First-principles data

We ran HISS on 4H-S2Sn and found that its calculated largest spacing between adjacent energy levels near the Fermi level is 2.555 eV and its calculated HOMO-LUMO energy gap ΔEHL is 2.555 eV. As measured, S2Sn (P63mc) has a band gap of 2.22 eV (4-layer polytype, optical absorption).

When Hf substituting for Y (site 1 of 2) in YSi3 (I4/mmm) (25% Hf) is calculated with OFR2, the N(E) within ~0.4 eV of EF is 0.409 states/eV per atom.

When orthorhombic Nb-Ni-Cu compound NbNi2Cu (Pmmn, #59) is calculated with r2SCAN meta-GGA, the N(E) within ~0.4 eV of EF is 0.599 states/eV per atom.

When cubic rubidium palladium fluoride (Rb2PdF6) (Fm-3m, #225) is calculated with PET-MAD-S 1.6 (machine-learned potential), the E_f is -2.36 eV atom⁻¹.